1. NiCoRu (space group P2<sub>1</sub>/m), (010) face, 3.8 Å film: vdW-DF average DOS within approximately ±0.2 eV of the Fermi level 1.731 states/eV per atom, spin polarisation near the Fermi level -14.66 %, highest spin magnetic moment among all atomic sites 1.459 μ_B
2. argentic oxide (space group P4<sub>2</sub>/mmc): PBE lattice parameter a 3.297 angstrom, cell parameter along the c axis 5.548 angstrom
3. Bi<sub>2</sub>Pt<sub>2</sub>LaLu (space group R3m): PBE formation energy from the elements -1.01 eV atom⁻¹
4. LaTaO4 (space group Cmc21): PBEsol volume per atom 13.5 Å^3/atom [experimental value: volume = 13.70 Å³/atom (diffraction)]